We ran PET-OMat-S (machine-learned potential) on tetragonal CoHfSi2Ti [I-4m2, #119] and found that its B_0 is 159 GPa. We ran SevenNet-0 (machine-learned potential) on RbC8 [Fddd] (at 8 GPa) and found that its volume is 12.1 Å^3/atom. We ran GGA-PBEsol on In2GaAlAs4 [Pmm2] (on the lattice of In2GaAlSb4) and found that its lowest Γ-point phonon frequency excluding acoustic modes (imaginary reported as negative) is 54.76 cm-1. We ran GGA-PBE on CoNiB2 [Amm2] and found that its electronic density of states near the Fermi level (within about 0.2 eV) is 0.528 states/eV per atom and its avg. Fermi velocity v_F is 3.220 10⁵ m/s. We ran GGA-PBEsol on trigonal Mg2O3Zn [P-3m1, #164] (-0.8% uniaxial strain along [0001]) and found that its static dielectric constant κ is 14.2. When monoclinic ordered ZnSi0.5Ge0.5As2 [Pc, #7] is calculated with r²SCAN, the average of the 4 shortest interatomic distances from the As site is 2.429 Å. When cassiterite (O2Sn) is calculated with GGA-PBE, the ΔH_f is -1.61 eV/atom. As measured, it has a formation enthalpy of -138.8 kcal/mol (rutile). We ran r²SCAN on Ba2PbGeO6 [P4/mmm] and found that its electronic density of states near the Fermi level (within about 0.2 eV) is 0.271 states/eV per atom. We ran GGA-PBEsol on a free-standing 2D crystal of Br6Mg2Sn and found that its IP is 6.25 eV. When SiWO5 [Pm] (+1% biaxial strain in the (001) plane) is calculated with GGA-PBE (remark: doubtful), the reciprocal of the direction-averaged inverse hole effective mass is 3.679 m_e. We ran PET-MAD-S 1.6 (machine-learned potential) on trigonal LiNbO3 (-1.2% biaxial strain in the (11-20) plane) and found that its volume is 10.4 Å^3/atom. When unstrained LiNbO3 (R3c) is measured, the volume is 10.55 Å³/atom (diffraction). We ran GGA-PBE on hexagonal DyGa6Ni6 [P6/mmm, #191] and found that its ΔH_f is -0.46 eV/atom. We ran GGA-PBEsol on trigonal Bi2EuMg2 [P-3m1, #164] (+2.4% biaxial strain in the (0001) plane, other dimensions held) and found that its average distance from each atom to its closest neighbor is 3.053 Å, its shortest bond length from Bi to its first coordination sphere is 2.973 Å and its longest Bi bond length in the first coordination shell is 3.373 Å. When hexagonal GaP (+1.5% biaxial strain in the (0001) plane, other dimensions held) is calculated with GW (G0W0@PBEsol), the calculated minimum direct band gap is 1.744 eV. In the lab, GaP (P63mc) shows a band gap of 2.19 eV (nanostructure, film, 10 K, photoluminescence excitation). We ran rSCAN on orthorhombic AlBiGaN [Pmm2, #25] (remark: doubtful) and found that its electronic density of states near the Fermi level (within about 0.2 eV) is 0.309 states/eV per atom. We ran GGA-PBE on orthorhombic HfO2 [Pbca, #61] (at 8 GPa) and found that its ρ_calc is 10.26 g cm⁻³, its average distance from each atom to its closest neighbor is 2.081 Å and its shortest interatomic distance involving Hf is 2.040 Å. Experiment gives HfO2 (phase not stated) at ambient pressure a density of 10.2 g/cm³. We ran HSEsol on tetragonal LuO8Si2Ta [I-4m2, #119] and found that its calculated minimum direct band gap is 5.401 eV. We ran HSE06@PBE on orthorhombic ordered Ge0.75Si0.25O2 [Cmmm, #65] (+3% biaxial strain in the (001) plane, other dimensions held) and found that its calculated band gap is 3.53 eV. When orthorhombic Ge2O6SiZr [Amm2, #38] is calculated with r²SCAN, the volume is 12.7 Å^3/atom. We ran r²SCAN on rhombohedral B2GeO6Pb [R-3, #148] (remark: doubtful: it includes the strain energy of another functional's geometry) and found that its ΔH_f is -2.15 eV/atom. When cubic ordered PbHf0.5Ti0.5O3 [Fm-3m, #225] (-2.25% biaxial strain in the (001) plane, other dimensions held) is calculated with GGA-PBEsol (remark: doubtful), the E_strained − E_unstrained is 20.26 meV per atom. When orthorhombic ordered Ta0.5Nb0.5RuCo [Imm2, #44] (-1.5% uniaxial strain along [010], other dimensions held) is calculated with MACE-MPA-0 (machine-learned potential), the E_strained − E_unstrained is 4.033 meV per atom and the uniaxial tensile stress (negative in compression) is -6.183 GPa. We ran GGA-PBEsol on CdZnSeTe [P3m1] and found that its unit-cell edge length a is 4.264 Å, its c-axis lattice parameter is 7.132 Å, its ρ_calc is 5.684 g cm⁻³, its average distance from each atom to its closest neighbor is 2.587 Å, its shortest bond length from Te to its first coordination sphere is 2.627 Å and its longest Te bond length in the first coordination shell is 2.745 Å. We ran GGA-PBEsol on L11 CuNi [R-3m, #166] (-2.4% biaxial strain in the (0001) plane) and found that its ε_zz (z normal to the (0001) plane) is 1.597 %. When tetragonal ordered Hf0.5Zr0.5N [P4/mmm, #123] is calculated with GGA-PBE, the C13 is 105.9 GPa, the C33 is 570.4 GPa, the C44 is 120.2 GPa, the unscreened plasma energy averaged over polarisation directions is 8.896 eV, the basal-plane Drude plasma energy ħω_p is 8.899 eV and the Drude plasma energy ħω_p along the c axis is 8.892 eV. We ran SevenNet-l3i5 (machine-learned potential) on cubic MnV [Pm-3m, #221] and found that its volume is 11.9 Å^3/atom. Experiment gives it a volume of 12.19 Å³/atom (diffraction). We ran HSE06@PBE on orthorhombic MoO9W2 [Cmmm, #65] (+3.6% biaxial strain in the (001) plane) and found that its calculated band gap is 1.79 eV. When Al6PAs3Sb2 [Pmm2] (-2.4% uniaxial strain along [010]) is calculated with LDA, the volume is 23.7 Å^3/atom. When WC-type MoP (+0.8% uniaxial strain along [0001]) is calculated with GGA-PBE, the calculated band gap is 0.00 eV. Experiment gives unstrained MoP (P-6m2) a band gap of 0 eV (a metal, no gap). We ran GGA-PBEsol on CuTaS3 [Pnma] (-1.2% biaxial strain in the (001) plane) and found that its longest S bond length in the first coordination shell is 2.678 Å and its ε_zz (z normal to the (001) plane) is 1.075 %. We ran PBE+D3(BJ) on rock-salt BaSe [Fm-3m, #225] (at 1.5 GPa) and found that its volume is 34.5 Å^3/atom. As measured, BaSe (Fm-3m) at ambient pressure has a volume of 35.94 Å³/atom (diffraction). When a sheet of W2SSe3 is calculated with r²SCAN, the average distance from each atom to its closest neighbor is 2.472 Å, the thickness t measured between outermost atomic centres is 3.378 Å, the unit-cell edge length a is 3.282 Å, the b is 5.680 Å and the average of the 6 shortest interatomic distances from the W site is 2.504 Å.